Calculated properties

Q: What does PET-OMat-S (machine-learned potential) give for Ti2NbN3 (Pmmm) (strained +0.75% in shear between [001] and [010])?
A: The E_strain is 0.158 meV per atom and the shearing stress is 0.721 GPa.

Task: estimate the PBE result for lead zirconate (PbZrO3) (Amm2).
Answer: computed Eg^dir 2.940 eV

Task: estimate the r2SCAN result for rutile germanium dioxide (P42/mnm).
Answer: bulk modulus B 248 GPa
In the lab, GeO2 (P42/mnm) shows a bulk modulus of 247 GPa (powder, diamond-anvil X-ray diffraction).

Task: estimate the LDA result for ordered Sn0.2Si0.8C (Imm2).
Answer: computed band gap 0.9 eV

Q: What does GFN1-xTB (tight binding) give for 2H-silicon carbide (uniaxially strained by -0.5% along [11-20])?
A: The E_strain is 0.313 meV per atom and the uniaxial stress (tension positive) is -1.772 GPa.

Task: estimate the PBE result for Rb2Mg2SbBi (P4mm) (on the lattice of K2Mg2SbBi) (remark: doubtful).
Answer: average high-frequency dielectric constant 8.750

Q: What does r2SCAN give for alpha-sodium aluminate?
A: The volume is 9 Å³ per atom.

Task: estimate the PBEsol result for Ti3Ag (Pm-3m) (-2% biaxial strain in the (001) plane) (remark: doubtful: differences from other cells or methods may come from unequal k-meshes, smearings or other settings).
Answer: magnetic moment per atom 0.0 μ_B/atom

Task: estimate the PBE+D3(BJ) result for rock-salt mercury sulfide (Fm-3m).
Answer: theoretical density 9.366 g/cc, average nearest-neighbour interatomic distance 2.742 Å, a-axis length 5.485 Å and minimum distance from Hg to any other atom 2.742 Å
In the lab, HgS (red, hexagonal, P3121) shows a density of 8.17 g/cm³ (298 K).

Q: What does r2SCAN give for ordered Ba0.5Sr0.5Pd2As2 (C2/m) (remark: doubtful: it includes the strain energy of another functional's geometry)?
A: The E_f is -0.8 eV per atom.

Task: estimate the PBEsol result for HfZrO4 (Pc) (+2.4% uniaxial strain along [010]).
Answer: volume 11 Å³ per atom

Q: What does optB86b-vdW give for Hf2Pt2SSe7 (P3m1)?
A: The DOS within ~0.4 eV of EF is 0.159 states/eV per atom.